formula & space group & functional & atomic volume [Å^3/atom] & experiment \\
\hline
TiS2 & P-3m1 & DFT (LDA) & 17.2 & volume 19.14 Å³/atom (diffraction) \\